Computed values

Q: What does PET-MAD-S 1.6 (machine-learned potential) give for Na2InYIBr5 (space group P1)?
A: The bulk elastic modulus is 16 GPa.

Task: estimate the PET-OMat-S (machine-learned potential) result for Ag₂ZnGeTe₄ (space group I4̄2m, No. 121).
Answer: bulk elastic modulus 39 GPa

Task: estimate the SevenNet-0 (machine-learned potential) result for ScNi₄Zn (space group F4̄3m, No. 216).
Answer: bulk elastic modulus 163 GPa

Task: estimate the PBEsol result for Na2PbGeTe2Se2 (space group Fmm2).
Answer: bulk elastic modulus 25 GPa

Task: estimate the PBEsol result for V3TiC2Ge2 (space group P3m1).
Answer: bulk elastic modulus 193 GPa

Q: What does PBEsol give for OsGaTl (space group I4mm)?
A: The bulk elastic modulus is 110 GPa.

Q: What does HSE06 give for InGaSbN (space group P4/nmm, No. 129)?
A: The bulk elastic modulus is 53 GPa.

Task: estimate the PET-OMAD-S (machine-learned potential) result for Nb₂WAlC₂ (space group P6₃mc, No. 186).
Answer: bulk elastic modulus 203 GPa

Task: estimate the PET-MAD-S 1.6+D3(BJ) (machine-learned potential) result for SrAlGaPo4 (space group I222).
Answer: bulk elastic modulus 27 GPa

Q: What does PET-MAD-S 1.6 (machine-learned potential) give for Zr4Hf4SiGe3 (space group I4mm)?
A: The bulk elastic modulus is 113 GPa.

Q: What does PET-OMat-S (machine-learned potential) give for TiRuIrAl (space group F4̄3m, No. 216)?
A: The bulk elastic modulus is 216 GPa.

Q: What does PBEsol give for BeZnGe2As4 (space group I-4)?
A: The bulk elastic modulus is 72 GPa.

Task: estimate the PBEsol result for KGaPo₂ (space group I4/mcm, No. 140).
Answer: bulk elastic modulus 19 GPa

Task: estimate the r2SCAN result for monoclinic HfO₂ (space group P2₁/c, No. 14) (at a pressure of 2 GPa).
Answer: bulk elastic modulus 206 GPa
Measurements on HfO2 (P21/c) find a bulk modulus of 195 GPa (X-ray diffraction under pressure).

Task: estimate the SevenNet-0 (machine-learned potential) result for Ag₂TaNb₅O₁₆ (space group P1, No. 1).
Answer: bulk elastic modulus 102 GPa

Task: estimate the MACE-MPA-0 (machine-learned potential) result for Ag₄Sn (space group I4/m, No. 87).
Answer: bulk elastic modulus 69 GPa